{"compound": "Ti3Co3Ge2Si", "space_group": "P-62m", "method": "PET-OMat-S (machine-learned potential)", "arithmetic mean of the Voigt and Reuss shear moduli [GPa]": 83.50, "Hill Young's modulus EH [GPa]": 214.9, "second-order elastic constant C11 [GPa]": 265.0, "second-order elastic constant C12 [GPa]": 107.3, "second-order elastic constant C13 [GPa]": 129.1, "second-order elastic constant C33 [GPa]": 253.6}
{"compound": "CaHF", "space_group": "F-43m", "method": "DSH", "calculated energy band gap [eV]": 8.11}
{"compound": "GeSe2", "space_group": "I-42d", "system": "(110)-plane biaxial strain: -0.5%", "method": "PBEsol+D3(BJ)", "calculated energy band gap [eV]": 1.68, "observed": "unstrained GeSe2 (amorphous): optical gap 2.2 eV (optical absorption)"}
{"compound": "Mg4MnSe4Te", "space_group": "I-4", "method": "DFT-PBEsol", "ΔHf [eV atom⁻¹]": -0.93}
{"compound": "CO2-III", "method": "HSE06+D3", "theoretical density [g/cm3]": 1.607, "average nearest-neighbor distance [angstrom]": 1.162, "unit cell dimension c [angstrom]": 6.555, "minimum nearest-neighbour distance for C [angstrom]": 1.162, "observed": "CO2 (cubic, Pa-3): density 1.56 g/cm³ (194 K)"}
{"compound": "C14H14N4O6", "space_group": "P-1", "system": "+3% strain along the [100] axis, no transverse cell relaxation", "method": "r2SCAN+D3(BJ)", "lowest zone-center optical phonon frequency (negative if imaginary) [1/cm]": 45.10}
{"compound": "RbKC2", "space_group": "P-1", "method": "DFT-PBEsol", "remark": "doubtful", "hole conductivity effective mass (directional harmonic mean) [m_e]": 4.881}
{"compound": "HfTiO4", "space_group": "Cmmm", "method": "hybrid DFT (HSE06)", "calculated smallest direct gap [eV]": 3.908, "arithmetic mean of the Voigt and Reuss shear moduli [GPa]": 119.8, "Hill Young's modulus EH [GPa]": 308.1, "ν (Hill average)": 0.286, "polycrystalline longitudinal sound velocity [km s⁻¹]": 7.507, "polycrystalline shear wave velocity [km s⁻¹]": 4.109}
{"compound": "AgAuNiSb", "space_group": "P3m1", "method": "DFT-PBEsol", "density of states N(E) averaged over approximately EF ± 0.2 eV [states/eV per atom]": 0.412, "⟨vF⟩ [10⁵ m/s]": 6.534}
{"compound": "CsFeI3", "space_group": "P63/mmc", "system": "no spin", "method": "DFT (r2SCAN)", "volume per atom [Å³ per atom]": 37.2}
{"compound": "InGa7Se5S3", "space_group": "P3m1", "system": "-3% biaxial strain in the (0001) plane", "method": "PET-MAD-S 1.6+D3(BJ) (machine-learned potential)", "volume per atom [Å³ per atom]": 22.7}
{"compound": "Pb3SrTa2O9", "space_group": "P-3m1", "method": "hybrid DFT (HSE06)", "calculated energy band gap [eV]": 3.81}
{"compound": "Ru4CuAl5", "space_group": "P4/mmm", "method": "DFT-PBEsol", "volume per atom [Å³ per atom]": 13.2}
{"compound": "LaAg2Zn", "space_group": "C2/c", "method": "PET-OMat-S (machine-learned potential)", "lowest zone-center optical phonon frequency (negative if imaginary) [1/cm]": 35.63}
{"compound": "CdZnSSe", "space_group": "P63mc", "system": "-1% biaxial strain in the (10-10) plane", "method": "DFT (r2SCAN)", "volume per atom [Å³ per atom]": 23.8}
{"compound": "Pt3S2Se2Te2", "space_group": "P3m1", "system": "-1.5% [11-20] uniaxial strain", "method": "rev-vdW-DF2", "density of states N(E) averaged over approximately EF ± 0.2 eV [states/eV per atom]": 0.315, "strain energy per atom [meV/atom]": 1.625, "applied uniaxial stress (σ > 0 for tension) [GPa]": -1.665}
{"compound": "SrNbNO2", "space_group": "P4/mmm", "method": "MS2", "remark": "doubtful: the gap is so narrow that the bands may be crossed or inverted", "calculated energy band gap [eV]": 0.08, "observed": "SrNbNO2 (perovskite): optical gap 1.8 eV (powder, approximate value)"}
{"compound": "Hg4ZnSeTe4", "space_group": "I-4m2", "method": "PET-OMAD-S (machine-learned potential)", "arithmetic mean of the Voigt and Reuss shear moduli [GPa]": 13.56, "Hill Young's modulus EH [GPa]": 36.87, "second-order elastic constant C11 [GPa]": 66.84, "second-order elastic constant C12 [GPa]": 25.16, "second-order elastic constant C13 [GPa]": 38.67, "second-order elastic constant C33 [GPa]": 54.32}
{"compound": "CdGa2O4", "space_group": "P-42m", "method": "MACE-MPA-0 (machine-learned potential)", "lowest zone-center optical phonon frequency (negative if imaginary) [1/cm]": 91.53}
{"compound": "TaRu5Si4", "space_group": "P4/mmm", "method": "HISS", "volume per atom [Å³ per atom]": 12.7}
{"compound": "half-Heusler YNiSb", "method": "GW (G0W0@PBE)", "calculated smallest direct gap [eV]": 1.652}
{"compound": "Zr2MnZn", "space_group": "P4/mmm", "system": "under 5 GPa", "method": "mBEEF", "density of states N(E) averaged over approximately EF ± 0.2 eV [states/eV per atom]": 0.695, "⟨vF⟩ [10⁵ m/s]": 3.720}
{"compound": "SnBiSe3", "space_group": "R-3", "system": "(0001)-plane biaxial strain: -1.6%", "method": "r2SCANh", "calculated energy band gap [eV]": 0.94}
{"compound": "SiP2O7", "space_group": "P63/m", "system": "+1% biaxial strain in the (0001) plane", "method": "DFT-PBEsol", "volume per atom [Å³ per atom]": 11.9, "observed": "unstrained SiP2O7 (P21/c): volume 10.88 Å³/atom (diffraction)"}
{"compound": "Pb5CdSn2S8", "space_group": "Cm", "system": "same cell size and shape as Pb5CdSn2Se8", "method": "DFT (r2SCAN)", "calculated smallest direct gap [eV]": 1.559}
{"compound": "C7H3BrN4", "space_group": "P21", "system": "at 1.5 GPa", "method": "PET-MAD-S 1.6+D3(BJ) (machine-learned potential)", "volume per atom [Å³ per atom]": 11.4}
{"compound": "TiMnAu4Zn2", "space_group": "P4/mmm", "method": "PET-OMat-S (machine-learned potential)", "ΔHf [eV atom⁻¹]": -0.26}
{"compound": "Ag4CuNiSn2", "space_group": "Pm", "system": "-1% [100] uniaxial strain", "method": "PET-OMat-S (machine-learned potential)", "volume per atom [Å³ per atom]": 17.6}
{"compound": "USi3", "space_group": "Pm-3m", "system": "(001)-plane biaxial strain: +1.5%", "method": "r2SCAN+rVV10", "density of states N(E) averaged over approximately EF ± 0.2 eV [states/eV per atom]": 0.691, "⟨vF⟩ [10⁵ m/s]": 4.502, "strain energy per atom [meV/atom]": 5.968, "mean in-plane stress σ∥ (positive = tensile) [GPa]": 3.888}
{"compound": "Sr4In5La", "space_group": "P4/mmm", "method": "SOGGA", "volume per atom [Å³ per atom]": 31.2}
{"compound": "SrNa2SiTe4", "space_group": "I222", "method": "SOGGA", "remark": "without LO-TO splitting", "highest-frequency Γ mode without LO–TO splitting [1/cm]": 348}
{"compound": "TiIr5", "space_group": "F-43m", "method": "DFT-PBEsol", "density of states N(E) averaged over approximately EF ± 0.2 eV [states/eV per atom]": 1.466}